Simulation summary

1. cubic Laves phase Cr2Nb, at 4.5 GPa: r²SCAN unit-cell edge length a 6.857 angstrom, theoretical density 8.113 g/cm³, mean NN distance 2.564 angstrom, smallest first-neighbour distance of niobium 2.843 angstrom, maximum first-shell bond length around niobium 2.969 angstrom, ΔV/V -1.748 %; vs measured: Cr2Nb (C15, Fd-3m) at ambient pressure: density = 7.7 g/cm³ (298 K); Cr2Nb (Fd-3m) at ambient pressure: a = 6.99 Å
2. trigonal Al6NP4As (space group P3m1): evGW0@r2SCAN computed band-gap energy 1.4 eV
3. Cu2SiSe3 (space group Cc): r²SCAN smallest first-neighbour distance of silicon 2.259 angstrom, maximum first-shell bond length around silicon 2.408 angstrom
4. Cs2PdCdBr6 (space group I4/mmm): TASK electron band mass 1.33 m_e
5. tetragonal Bi5InSr2 (space group I4/mmm), on the lattice of Ca2InBi5: PET-OMat-S (machine-learned potential) C44 21.33 GPa, Voigt-Reuss-Hill Poisson ratio ν_VRH 0.364, polycrystalline P-wave velocity 2.763 km/s, speed of sound (shear waves, polycrystal) 1.279 km/s, Debye temperature from elastic constants 137.0 K
6. rhombohedral AlInO3 (space group R3c): mBJ hole effective mass (harmonic mean over directions) 2.992 m_e
7. InAlPAs (space group Pmm2), +3% uniaxial strain along [001], other dimensions held: GGA-PBEsol (remark: doubtful) direction-averaged optical dielectric constant 11.15, static refractive index n(0) averaged over directions 3.339
8. MgSiO3 post-perovskite (space group Cmcm), at 3 GPa: r²SCAN optical transition energy (median) 14.60 eV
9. tetragonal AlPt3Mg4 (space group P4/mmm): r2SCAN-L (remark: doubtful: it includes the strain energy of another functional's geometry) heat of formation -0.7 eV/atom
10. Ir7Ni (space group Fm-3m): DFT-LDA computed band-gap energy 0.0 eV
11. Rh3Au (space group Pm-3m): MACE-MPA-0 (machine-learned potential) heat of formation 0.2 eV/atom
12. rhombohedral Ru2Te3 (space group R-3): AM05 N(E) within ~0.2 eV of E_F 0.788 states/eV per atom